Simulation summary

| Compound | Space group | System | Theory | Remark | Result | measured |
|---|---|---|---|---|---|---|
| tetragonal MgCu2TiSe4 (magnesium copper titanium selenide) | I-4 | - | PBEsol | - | volume 22.4 A^3/atom | - |
| tetragonal intermetallic Zr2HgGa | P4/mmm | - | PET-OMat-S (machine-learned potential) | - | formation energy from the elements -0.37 eV/atom | - |
| monoclinic PbCrF4 (lead chromium fluoride) | C2/m | - | PBEsol | - | volume 15.5 A^3/atom | - |
| rhombohedral FeBiO3 | R3c | under +3.6% shear between [1-100] and [11-20] | HSE06 | - | calculated bandgap energy 3.48 eV | - |
| monoclinic Ti4Pb2O9F2 | C2/m | (010)-plane biaxial strain: -1% | optB88-vdW | - | calculated lowest direct band-gap energy E_dir 2.610 eV | - |
| hexagonal ScGa3C3 (scandium gallium carbide) | P63/mmc | - | r²SCAN | - | formation energy from the elements -0.06 eV/atom | - |
| NiTe2 | R-3m | - | HSE12s | - | density of states within about 0.2 eV of the Fermi energy 0.441 states/eV per atom; average vF 5.550 10⁵ m/s | - |
| tetragonal PbSnSeTe | P4/nmm | - | r2SCAN+rVV10 | doubtful: it includes the strain energy of another functional's geometry | formation energy from the elements -0.47 eV/atom | - |
| Ti3VCo4 | P4/mmm | - | r²SCAN | doubtful: it includes the strain energy of another functional's geometry | formation energy from the elements -0.35 eV/atom | - |
| L12 Pd3V | - | - | r²SCAN | - | volume 14.6 A^3/atom | Pd3V (I4/mmm): volume = 14.34 Å³/atom (diffraction) |
| trigonal Hg2MgTe3 (mercury magnesium telluride) | P-3m1 | - | PBEsol+D3(BJ) | - | volume 25.8 A^3/atom | - |
| hexagonal intermetallic Ru9Al | P-6m2 | (11-20)-plane biaxial strain: -1% | GFN1-xTB (tight binding) | - | ΔE vs. the undeformed cell 3.279 meV atom⁻¹; average in-plane stress (tensile positive) -4.314 GPa | - |
| orthorhombic NaNCO | Cmcm | - | evGW0@r2SCAN | - | calculated lowest direct band-gap energy E_dir 8.823 eV | - |
| Cu8Pb | I4/mmm | on the lattice of Cu8Ge | PBEsol | - | density of states within about 0.2 eV of the Fermi energy 0.283 states/eV per atom | - |
| Mg2VO3 | Immm | - | PBEsol+U | - | net magnetic moment μ 0.00 μ_B/atom | - |
| cubic Tl3AsO4 | P-43n | - | LDA | - | calculated bandgap energy 1.50 eV | - |